Simulation summary

LiSiON (space group No. 29) by r2SCAN -> volume per atom 9.8 Å^3/atom
Na2Ti3O7-type Ti3Li2O7 by r2SCAN+rVV10 -> volume per atom 10.7 Å^3/atom
CuGeSiP3 (space group No. 8) by r2SCAN+rVV10 -> volume per atom 18.3 Å^3/atom
Ga2Sr3As4 (space group No. 15) by r2SCAN+rVV10 -> volume per atom 26.7 Å^3/atom
Ga3Pb3SbSi2O14 (space group No. 150) by HSE06 -> volume per atom 13.5 Å^3/atom
La2O6S (space group No. 15) by r2SCANh -> volume per atom 13.7 Å^3/atom
tokyoite (Ba2MnV2O9H) by r2SCAN+U -> volume per atom 13.7 Å^3/atom [lab value: volume 13.60 Å³/atom (293 K, diffraction)]
BiSrO2I (space group No. 63) by rev-vdW-DF2 -> volume per atom 23.0 Å^3/atom [lab value: volume 22.80 Å³/atom (diffraction)]
TiIn (space group P4/mmm) by r2SCAN -> volume per atom 19.4 Å^3/atom
HgYCsSe3 (space group No. 63) by HSE06 -> volume per atom 32.2 Å^3/atom [lab value: volume 30.65 Å³/atom (153 K, diffraction)]
VTiN (space group No. 129) by r2SCAN -> volume per atom 11.0 Å^3/atom
MgGeAs2 (space group I-42d) by r2SCANh -> volume per atom 24.5 Å^3/atom